Simulation summary

Compound; Symmetry; System; experiment; Functional; Remark; Result
GaYP₂ (gallium yttrium phosphide); #156; -; -; PBE; -; "D_calc 3.502 g/cm³; mean nearest-neighbor separation 2.481 angstrom; lattice constant a 4.142 angstrom; c-axis length 7.038 angstrom; mean distance d_avg of the 4 nearest atoms from the P site 2.576 angstrom"
Zr₃TiSiAl₃; #6; -; -; PET-OMat-S (machine-learned potential); -; incompressibility 108 GPa
Mo₃AlC₂ (molybdenum aluminum carbide); #194; under biaxial strain of +2.4% in the (0001) plane; -; AM05; -; N(E) within ~0.4 eV of EF 0.732 states/eV per atom
ordered SnS₁.₂₅Se₀.₇₅; #8; at 4 GPa; -; PBE+D3(BJ); -; "longest Se bond length in the first coordination shell 2.681 angstrom; relative volume change -9.027 %"
Sr3HfTiO7; I4mm; -2.4% biaxial strain in the (001) plane; -; LDA; -; calculated energy band gap 1.92 eV
tantalum diarsenide; #139; -; -; WC; -; "N(E) within ~0.2 eV of EF 0.441 states/eV per atom; average band velocity magnitude at EF 9.014 10⁵ m/s"
vanadium dioxide; #62; -; -; PW91; -; highest spin magnetic moment among all atomic sites 1.007 Bohr magnetons
lithium thioindate; #156; -; LiInS2 (Pna21): volume = 22.43 Å³/atom (diffraction); SevenNet-l3i5 (machine-learned potential); -; atomic volume 24.0 Å³/atom
Te2MoS9; Cmmm; -; -; PBE; -; E_f 0.30 eV atom⁻¹
Rb₂AgInF₆ (rubidium silver indium fluoride); #225; keeping the Cs₂AgInF₆ lattice; -; r2SCAN; -; conduction-band effective mass 0.47 m_0
AlBN₂; #51; -; -; rVV10; doubtful; hole conductivity effective mass (directional harmonic mean) 1.661 m_0
ordered W₀.₂₅Mo₀.₇₅STe; #6; -; -; HSE06@PBE; -; calculated energy band gap 1.02 eV
ordered Ge₀.₂₅Si₀.₇₅C; #156; keeping the PbSi₃C₄ lattice; -; GW (G₀W₀@PBE); -; calculated energy band gap 2.66 eV
zirconium silicon sulfide; #129; under uniaxial strain of +0.8% in the [100] direction; unstrained ZrSiS (tetragonal PbFCl-type, P4/nmm): highest zone-centre phonon = 347 cm⁻¹ (single crystal, 300 K, Raman spectroscopy); PET-MAD-S 1.6 (machine-learned potential); without LO-TO splitting; highest Γ-point phonon frequency 322 cm-1
PbSi5Ge6; C2; -; -; PET-OMAD-S (machine-learned potential); -; "arithmetic mean of the Voigt and Reuss shear moduli 36.00 GPa; Hill Young's modulus EH 91.80 GPa; polycrystalline Poisson's ratio ν (Hill average) 0.275; speed of sound (longitudinal, polycrystalline) 4.916 km s⁻¹; transverse elastic wave velocity in the polycrystal 2.738 km s⁻¹; Debye temperature from elastic constants 321.2 K"
ordered CuSe₀.₅Te₀.₅; #187; under uniaxial strain of +1.6% in the [0001] direction; -; PET-OMAD-S (machine-learned potential); -; lowest q = 0 optical phonon frequency ν_opt (minus sign if imaginary) 95.07 cm-1